the (20-1) Pd5Bi2 surface [C2/m] (slab: large) was studied in BEEF-vdW, on RPBE's structures, where its BEEF-vdW hydrogen adsorption energy E_ads equals -0.23 eV, its BEEF-vdW oxygen adsorption energy E_ads equals 1.72 eV and its E_ads(H) − E_ads(O) (BEEF-vdW) equals -1.94 eV. Within an estimate of Ce³⁺'s light (PBEsol ΔSCF and a learned potential's force constants), Gd(OH)2Cl [P2_1/m] is found to have an estimated Stokes shift for trivalent cerium of 0.68 eV and an est. emission FWHM per band (Ce³⁺ doublet, 300 K) of 330 meV. Within r2SCAN, SrPd2Al [Pmmn] is found to have a compression modulus of 60 GPa. Within RPBE, the (10-10) surface of Ta4AlC3 [P63/mmc] is found to have a nitrogen adsorption energy calculated with the RPBE functional of -1.41 eV. Within r2SCAN, La3GaO6 [Cmc2_1] is found to have a crystal density of 6.12 g/cm³, an E_compound − E_competing phases of -6 meV atom⁻¹ and a cohesive energy per atom of 6.51 eV per atom. Within r2SCAN, the (10-1) TiTa5C6 surface [C2/m] is found to have an E_surf of 1.78 J/m^2. Mn3Fe [Pmmm] was studied in r2SCAN, where its average volume per atom equals 13.2 Å3/atom. the (101) Ho5Tl2Ga surface [I4/mcm] was studied in r2SCAN, where its workfunction equals 3.25 eV. KGeIO6 [P312] was studied in r2SCAN, where its ΔE_f equals -1.18 eV per atom. the (011) Ag2HgGeTeSe3 surface [P1] was studied in r2SCAN, where its E_surf equals 0.24 J/m^2. Li2ThN2 [P-3m1] was studied in r2SCAN, where its crystal density equals 7.00 g/cm³, its E_compound − E_competing phases equals -114 meV atom⁻¹ and its cohesive energy per atom equals 4.95 eV per atom. As measured, Li2ThN2 (P-3) has a density of 6.95 g/cm³ (X-ray density). Within r2SCAN, FeB-type TiSi is found to have a modulus of elasticity in shear of 106 GPa and a Young's modulus of elasticity of 259 GPa. Experimentally, it has a Young's modulus of 214.84 GPa.